Computed values

Experiment gives SiO2 (P43212) at ambient pressure a C33 of 42.4 GPa (Brillouin scattering) and a C44 of 67.2 GPa (Brillouin scattering). Experiment gives SiO2 (alpha cristobalite, P41212) at ambient pressure a Poisson's ratio of -0.169. Experiment gives SiO2 (amorphous, fused quartz) at ambient pressure a longitudinal speed of sound of 5968 m/s, or 5.968 km/s. Experiment gives SiO2 (amorphous, fused silica) at ambient pressure a transverse speed of sound of 3.8 km/s. Experiment gives SiO2 (α-cristobalite, P41212) at ambient pressure a Debye temperature of 475 K (calorimetric, low-temperature limit, approximate). When low cristobalite (silica) (at 6 GPa) is calculated with DFT-PBEsol, the elastic tensor component C33 is 69.20 GPa, the elastic tensor component C44 is 70.53 GPa, the Voigt-Reuss-Hill Poisson ratio ν_VRH is 0.151, the vL (polycrystal) is 5.839 km/s, the S-wave velocity of the polycrystalline material is 3.744 km/s and the θD from elastic constants is 542.3 K.